DFT results

1. Au [Fm-3m]: EAM (force field) cell volume per atom 16.9 Å³ per atom [experiment: volume 16.96 Å³/atom (diffraction)]
2. CoTi [Pm-3m], at 6 GPa: GGA-PBEsol (remark: doubtful) average Fermi velocity 3.192 10⁵ m/s
3. trigonal AlBP2 [P3m1]: PET-OMat-S+D3(BJ) (machine-learned potential) cell volume per atom 15.6 Å³ per atom
4. cubic Cs3Sb (caesium antimonide) [Fm-3m], at 2 GPa: r2SCAN+D3(BJ)-ATM cell volume per atom 42.4 Å³ per atom
5. KLaHfZrO6 [F-43m]: MACE-MPA-0 (machine-learned potential) cell volume per atom 14.3 Å³ per atom
6. rhombohedral KO3Br [R3m], +1.6% uniaxial strain along [1-100]: PET-OMat-S (machine-learned potential) cell volume per atom 19.0 Å³ per atom [experiment: unstrained KO3Br (R3m): volume 16.95 Å³/atom (diffraction)]
7. trigonal SnSi7 [P3m1], +2.4% uniaxial strain along [0001]: r2SCAN meta-GGA lattice constant a 3.910 Å, unit-cell parameter c 13.35 Å, density 2.962 g/cm³, average nearest-neighbor distance ⟨dNN⟩ 2.407 Å, shortest Si–neighbor distance in the first coordination shell 2.385 Å, longest Si bond length in the first coordination shell 2.645 Å
8. Mg4SnSiO8 [C2/m]: r2SCAN meta-GGA (remark: doubtful: it includes the strain energy of another functional's geometry) heat of formation -2.74 eV per atom